{"compound": "Sn2Cd2Se3Te", "space_group": "P4/mmm", "method": "r2SCAN", "ρ [g/cm³]": 6.513, "average nearest-neighbor distance [Å]": 2.963, "a [Å]": 5.926, "lattice constant c [Å]": 6.003, "average distance from the Cd site to its 6 nearest neighbors [Å]": 2.976}
{"compound": "hcp iridium", "space_group": "P63/mmc", "method": "PBEsol", "ρ [g/cm³]": 22.62, "average nearest-neighbor distance [Å]": 2.705, "a [Å]": 2.720, "lattice constant c [Å]": 4.404, "average distance from the Ir site to its 12 nearest neighbors [Å]": 2.712, "experiment": "Ir (Fm-3m): density = 22420 kg/m³ (at STP)"}
{"compound": "Sn3CdO4", "space_group": "P4mm", "method": "rVV10", "ρ [g/cm³]": 5.942, "average nearest-neighbor distance [Å]": 2.249, "a [Å]": 3.966, "lattice constant c [Å]": 9.461, "average distance from the Cd site to its 4 nearest neighbors [Å]": 2.217}
{"compound": "MgMnO2", "space_group": "P4/mmm", "method": "PBEsol", "remark": "not the ground state", "ρ [g/cm³]": 4.527, "average nearest-neighbor distance [Å]": 2.002, "a [Å]": 3.758, "lattice constant c [Å]": 2.889, "average distance from the Mn site to its 4 nearest neighbors [Å]": 1.879}
{"compound": "Pb2SnTiO6", "space_group": "P4/mmm", "method": "PBEsol", "ρ [g/cm³]": 8.774, "average nearest-neighbor distance [Å]": 2.131, "a [Å]": 4.010, "lattice constant c [Å]": 7.967, "average distance from the Sn site to its 6 nearest neighbors [Å]": 2.026}
{"compound": "Ti3MoSi8", "space_group": "Amm2", "method": "r2SCAN", "ρ [g/cm³]": 4.555, "average nearest-neighbor distance [Å]": 2.482, "a [Å]": 7.134, "lattice constant b [Å]": 3.502, "lattice constant c [Å]": 13.54, "average distance from the Mo site to its 10 nearest neighbors [Å]": 2.673}
{"compound": "rhombohedral GeSe", "space_group": "R3m", "method": "PBEsol", "ρ [g/cm³]": 5.748, "average nearest-neighbor distance [Å]": 2.662, "a [Å]": 3.919, "lattice constant c [Å]": 9.880, "average distance from the Se site to its 6 nearest neighbors [Å]": 2.805, "experiment": "c = 10.01 Å (powder XRD); GeSe (orthorhombic, Pnma): density = 5.529 g/cm³"}
{"compound": "ScLuO3", "space_group": "R-3c", "method": "PBE", "ρ [g/cm³]": 6.627, "average nearest-neighbor distance [Å]": 2.024, "a [Å]": 5.646, "lattice constant c [Å]": 14.59, "average distance from the Sc site to its 3 nearest neighbors [Å]": 1.980}